Calculated properties

ZnBa2TeO6 in Fm-3m, #225 / DFT-HSE06 (remark: without LO-TO splitting) / maximum zone-center phonon frequency (no LO-TO splitting): 732 cm^-1
Ho2CaO4 in Fd-3m, #227 / DFT-HSE06 (remark: without LO-TO splitting) / maximum zone-center phonon frequency (no LO-TO splitting): 574 cm^-1
SrAl2O4 (strontium aluminate) in P2_1/c, #14 / DFT-r2SCAN (remark: without LO-TO splitting) / maximum zone-center phonon frequency (no LO-TO splitting): 894 cm^-1
magnesium metagermanate ilmenite / DFT-HSE06 (remark: without LO-TO splitting) / maximum zone-center phonon frequency (no LO-TO splitting): 724 cm^-1; vs experiment: highest zone-centre phonon = 722 cm⁻¹ (powder, Raman and infrared spectroscopy)
Sc2Si3O9 in P63/mcm / DFT-r2SCAN (remark: without LO-TO splitting) / maximum zone-center phonon frequency (no LO-TO splitting): 1120 cm^-1
ScMo2O6 in P21/c / DFT-HSE06 (remark: without LO-TO splitting) / maximum zone-center phonon frequency (no LO-TO splitting): 817 cm^-1
SnZr3O8 in P-43m, #215 / DFT-r2SCAN (remark: without LO-TO splitting) / maximum zone-center phonon frequency (no LO-TO splitting): 726 cm^-1
Ruddlesden-Popper barium orthostannate / DFT-r2SCAN (remark: without LO-TO splitting) / maximum zone-center phonon frequency (no LO-TO splitting): 602 cm^-1
Mo2Ca3O7 in Cmc2_1, #36 / DFT-r2SCAN (remark: without LO-TO splitting) / maximum zone-center phonon frequency (no LO-TO splitting): 690 cm^-1
ThGeO4 (thorium germanate) in I4_1/amd, #141 / DFT-HSE06 (remark: without LO-TO splitting) / maximum zone-center phonon frequency (no LO-TO splitting): 838 cm^-1
MoAs2O7 in P21/c / r2SCAN+D4 (remark: without LO-TO splitting) / maximum zone-center phonon frequency (no LO-TO splitting): 1027 cm^-1
holmium titanate pyrochlore / PBE0 (remark: without LO-TO splitting) / maximum zone-center phonon frequency (no LO-TO splitting): 807 cm^-1
SnHfO4 in P2/c, #13 / DFT-r2SCAN (remark: without LO-TO splitting) / maximum zone-center phonon frequency (no LO-TO splitting): 761 cm^-1
HfW2O8 in C2/m / DFT-r2SCAN (remark: relaxed again to a c axis 8% longer than its try's; without LO-TO splitting) / maximum zone-center phonon frequency (no LO-TO splitting): 1034 cm^-1
CeGeO4 (cerium(IV) germanate) in I4_1/amd, #141 / DFT-HSE06 (remark: without LO-TO splitting) / maximum zone-center phonon frequency (no LO-TO splitting): 847 cm^-1
TiZr3O8 in I-42m, #121 / DFT-HSE06 (remark: without LO-TO splitting) / maximum zone-center phonon frequency (no LO-TO splitting): 764 cm^-1
Al5C3N in P63/mmc / DFT-r2SCAN (remark: without LO-TO splitting) / maximum zone-center phonon frequency (no LO-TO splitting): 860 cm^-1; vs experiment: Al5C3N (P63mc): highest zone-centre phonon = 855 cm⁻¹ (powder, Raman backscattering)
Bi2Si3O9 in P6_3/m, #176 / DFT-HSE06 (remark: without LO-TO splitting) / maximum zone-center phonon frequency (no LO-TO splitting): 1083 cm^-1
RbYSe2O8 in I-4, #82 / DFT-r2SCAN (remark: without LO-TO splitting) / maximum zone-center phonon frequency (no LO-TO splitting): 861 cm^-1